GGA-PBEsol gives ordered W0.5Mo0.5O3 in P21, #4 (-2% biaxial strain parallel to (001)) an E(ε) − E(0) of 2.954 meV atom⁻¹ and an average in-plane normal stress (+ tensile, − compressive) of -2.263 GPa.
PET-OMat-S (machine-learned potential) predicts that ordered AgCl0.8Br0.2 in I4/mmm, #139 (remark: without LO-TO splitting) has a highest optical phonon frequency at Γ of 175 cm^-1.
RPBE gives WGe2 in I4/mmm, #139 a lowest zone-centre optic mode frequency (negative when imaginary) of 161.2 cm^-1.
GGA-PBE gives Sc3Ni20B6 in Fm-3m, #225 a maximum site-projected spin moment of 0.000 Bohr magnetons.
GGA-PBEsol predicts that VMnB in Fmmm has a crystal density of 6.920 g/cm3, an average nearest-neighbor distance of 2.172 angstrom, a unit-cell parameter a of 4.287 angstrom, a lattice parameter b of 7.116 angstrom, a unit-cell parameter c of 7.343 angstrom and an average nearest-neighbor distance at the 15-coordinate V site of 2.523 angstrom.
GGA-PBEsol gives ordered K0.5Li0.5BiO3 in R32, #155 (uniaxial [1-100] strain of -3%) an average volume per atom of 13.4 Å³/atom.
MACE-MPA-0 (machine-learned potential) gives ordered Cd0.25Zn0.75O in R3m, #160 (remark: without LO-TO splitting) a highest optical phonon frequency at Γ of 549 cm^-1.
rev-vdW-DF2 gives PtReSe4 in P3m1, #156 a density of states within about 0.2 eV of the Fermi energy of 0.549 states/eV per atom, a spin polarization near the Fermi level of 77.53 % and a maximum site-projected spin moment of 0.847 Bohr magnetons.
GGA-PBE predicts that ordered KTa0.5Nb0.5O3 in P4mm, #99 (-1% biaxial strain parallel to (001)) has an average volume per atom of 13.2 Å³/atom.
GGA-PBE predicts that Y3CdAlS7 in P63, #173 (+1.5% biaxial strain parallel to (0001)) has a computed minimum direct band gap of 2.344 eV.
r²SCAN predicts that AgNiNbO4 in P4322, #95 has a maximum site-projected spin moment of 1.690 Bohr magnetons.
rev-vdW-DF2 predicts that covellite CuS in P63/mmc, #194 has a formation energy per atom of -0.30 eV atom⁻¹. Measurements on it find a formation enthalpy of -53.1 kJ/mol (298 K).
MACE-MPA-0 (machine-learned potential) gives GdScO3 in P3m1, #156 an average volume per atom of 13.0 Å³/atom. As measured, GdScO3 (Pnma) has a volume of 12.47 Å³/atom (diffraction).
GGA-PBE predicts that a two-dimensional (2D) nanosheet of W2MoS5Se (uniaxial strain of +1% parallel to the shortest primitive vector) (remark: doubtful) has an ionization energy of 5.80 eV.
PW91 predicts that NbWAl10 in P312 (+3% biaxial strain in the (0001) plane) has a density of states within about 0.4 eV of the Fermi energy of 0.311 states/eV per atom.
GGA-PBE gives CaNi2Ge2 in I4/mmm an average volume per atom of 16.8 Å³/atom.
GFN1-xTB (tight binding) gives ordered W0.5Mo0.5S0.75Se1.25 in P3m1, #156 (+1.5% biaxial strain in (0001), no Poisson relaxation) a hole eff. mass (directional harmonic avg.) of 0.819 m_0, an E(ε) − E(0) of 4.831 meV atom⁻¹ and an average in-plane normal stress (+ tensile, − compressive) of 2.718 GPa.
r²SCAN predicts that CoCr2O4 in F-43m, #216 (-2.25% biaxial strain parallel to (111)) has a maximum site-projected spin moment of 2.893 Bohr magnetons, an E(ε) − E(0) of 12.47 meV atom⁻¹ and an average in-plane normal stress (+ tensile, − compressive) of -8.459 GPa.
PET-OMAD-S+D3(BJ) (machine-learned potential) predicts that ordered Cd0.5Mg0.5Cl2 in C2/m, #12 has a formation energy per atom of -1.58 eV atom⁻¹.
DFT-LDA predicts that NbMo in Pm-3m, #221 has a density of states within about 0.2 eV of the Fermi energy of 0.581 states/eV per atom, a mean magnitude of the group velocity on the Fermi surface of 8.597 10⁵ m/s, a Drude ħω_p (rms average over x, y and z) of 8.569 eV and a product of resistivity and electron mean free path, averaged over directions of 6.173 10⁻¹⁶ Ω m².
RPBE predicts that InP (+3% biaxial strain in (001), no Poisson relaxation) has an E(ε) − E(0) of 17.20 meV atom⁻¹ and an average in-plane normal stress (+ tensile, − compressive) of 3.157 GPa.
DFT-LDA predicts that RuNiGeSi in Pm, #6 (-3% biaxial strain parallel to (001)) has a density of states within about 0.2 eV of the Fermi energy of 0.344 states/eV per atom.
revPBE predicts that PbB2CGe in Ima2, #46 (pressurized to 12 GPa) has a density of states within about 0.2 eV of the Fermi energy of 0.145 states/eV per atom.
SevenNet-0 (machine-learned potential) predicts that HfO2 in P42/nmc, #137 has an average volume per atom of 11.3 Å³/atom. When HfO2 (P21/c) is measured, the volume is 11.53 Å³/atom (diffraction).